PET-OMat-S (machine-learned potential) predicts that a (010)-oriented CaTi₂N₃ surface (Immm) (6.2-Å-thick slab) has an E_surf of 1.14 J/m².
HSEsol predicts that Sb₇PS₁₂ (Pm) has a calculated Eg of 1.20 eV.
r²SCAN predicts that a (101̄0)-oriented Mg₃Y₃Pt₂Al surface (P6̄2m) (6.4-Å-thick slab) has an E_vac − EF of 3.04 eV.
HSE gives a film, in (001) orientation, of YMnGe (~14 Å thick, indexed on the ordered crystal's axes) a calculated Eg of 0.00 eV.
r2SCAN+rVV10 predicts that a (010)-oriented CaZnAs surface (C2/m) (10.5-Å-thick slab) has a calculated Eg of 0.59 eV.
r²SCAN predicts that the point defect C_Se (site 3 of 3) in MgCu₂SiSe₄ (Pmn2₁) (1-in-16 replacement) has a substitutional energy of 3.74 eV.
LDA predicts that Se substituting for I in Zn3AsBr2I (Pm) (1 in 4) has a calculated widest gap in the density of states around EF of 0.957 eV and a calculated electronic gap between occupied and empty levels of 0.000 eV.
SevenNet-0 (machine-learned potential) gives the point defect W_Co in VCo₃ (Pm3̄m) (1-in-24 replacement) a substitutional energy of 0.28 eV.
GGA-PBEsol predicts that the (010) surface of IrCo5Al6 (Cmmm) (6.1 Å film) has a N(E) within ~0.2 eV of EF of 0.864 states/eV per atom.
GGA-PBEsol gives a (110)-oriented Zn₂PAt surface (I4̄2d) (8.5-Å-thick slab) an E_surf of 0.40 J/m².
r²SCAN predicts that a neutral Ti-on-Co antisite (8-fold site) in Ti2Co4Al3 (P-3m1) (36-atom cell, from the pure elements) has a ΔEf of 1.75 eV.
vdW-DF2 gives a (110)-oriented Hf₂Nb₂Zn surface (I4/mmm) (9.4-Å-thick slab) an E_vac − EF of 3.99 eV.
BEEF-vdW gives a film, in (110) orientation, of Ti₃W₂Zn (~9 Å thick, outermost Ti replaced by Hf) a calculated Eg of 0.00 eV.
SCAN+rVV10 predicts that the point defect Sb_Ge in GeSi₆C (Amm2) (1-in-4 replacement) (remark: doubtful: it includes the strain energy of another functional's geometry) has a substitutional energy of 1.03 eV.
GGA-PBEsol gives the point defect S_P in SmRu₂P₂ (I4/mmm) (doped with 10% sulfur) a length of lattice vector a of 4.000 Å, a unit cell dimension c of 10.09 Å, an average distance from the dopant site to its 5 nearest neighbors of 2.430 Å and a relative change in volume per atom of 1.098 %.
rVV10 predicts that WMoSSe3 (P21/m) has an E_f of -0.63 eV atom⁻¹.
HSE predicts that Ca2MgIn6 (P-3m1) (remark: doubtful) has a N(E) within ~0.2 eV of EF of 0.329 states/eV per atom.
GGA-PBEsol gives Sc2FeRu3C2P2 (Cm) a N(E) within ~0.4 eV of EF of 0.449 states/eV per atom and an excess enthalpy over a mechanical mixture of Cmcm ScFe₂CP and Cmcm ScRu₂CP of 11.77 meV atom⁻¹.
r2SCAN+SOC gives a (100)-oriented PtPb₂ surface (I4/mcm) (10.5-Å-thick slab) an E_vac − EF of 3.82 eV.
HISS predicts that a (100)-oriented YIr₂P₂ surface (P4/nmm) (8.2-Å-thick slab) (remark: doubtful: it includes the strain energy of another functional's geometry) has an E_surf of 1.45 J/m².
PET-OMat-S (machine-learned potential) predicts that TlCuBiCl6 (C2) has an isotropic shear modulus μ (Hill approximation) of 4.93 GPa, a Young's modulus (Voigt–Reuss–Hill average) of 12.97 GPa, a Poisson's ratio (Voigt–Reuss–Hill average) of 0.315, a vL (polycrystal) of 2.138 km/s, an aggregate shear-wave velocity VS of 1.112 km/s and a Debye characteristic temperature from elastic data of 116.8 K.
PET-MAD-S 1.6 (machine-learned potential) predicts that Ca₂Zn₂CuAl (Cmcm) has an average volume per atom of 19.2 Å³ per atom.
AM05 gives Li2ScMnS4 (P2/m) a N(E) within ~0.4 eV of EF of 0.234 states/eV per atom, a spin polarization near the Fermi level of 83.13 % and a maximum local spin moment of 3.671 Bohr magnetons.
r2SCAN+rVV10 predicts that an isolated sheet of Fe₂Ga₂S₅ (P3̄m1) (thickness of 2 layers) (remark: not the ground state) has an ionisation energy of 4.34 eV.
rVV10 predicts that a neutral Re antisite on the Se site (site 2 of 4) in ReMoNb2Se8 (Pmm2) (24-atom supercell, referenced to the pure elements) has a ΔEf of 4.10 eV.
GGA-PBEsol gives Zr₂Ge (I4/mmm) an E_f of -0.77 eV atom⁻¹.
GGA-PBEsol gives a film, in (010) orientation, of Zr₂O (thickness: approx. 8 Å) a length of lattice vector a of 3.188 Å, a b-axis length of 5.124 Å, a mean nearest-neighbour distance of 2.219 Å and a distance between the outermost atomic planes of 7.130 Å.
r2SCAN+D3(BJ)+SOC gives As substituting for Se in Cd2ZnSeTe2 (Cm) (1 in 6) (remark: doubtful: it includes the strain energy of another functional's geometry) a substitutional energy of 1.85 eV.
GGA-PBEsol gives the point defect V_Al⁰ in Y₃CoAl₃Sn₂ (P31m) (27-atom cell, μi = μi(pure element)) a ΔEf of 2.03 eV.
WC gives the point defect Ge_Zn in chalcopyrite ZnSiAs₂ (doped with 10% germanium) a calculated widest gap in the density of states around EF of 0.550 eV and a calculated electronic gap between occupied and empty levels of 0.110 eV. Experimentally, undoped ZnSiAs2 (I-42d) has a band gap of 1.7 eV.
HSE12+SOC gives Y₃ScPt₄Ag₄ (Cm) a calculated Eg of 0.00 eV.
rev-vdW-DF2 gives the point defect Sb_Sn in fluorite-type PtSn₂ (1-in-16 replacement) (remark: doubtful: it includes the strain energy of another functional's geometry) a substitutional energy of 0.40 eV.